{"compound": "Co1 Ge2 O7 Sr2", "space_group": "P-42_1m", "method": "r2SCAN+U", "volume [Å³/atom]": 15, "experimental value": "volume = 14.81 Å³/atom (diffraction)"}
{"compound": "Hf2 Pd1 Zn16", "space_group": "R3m", "method": "r²SCAN", "volume [Å³/atom]": 15}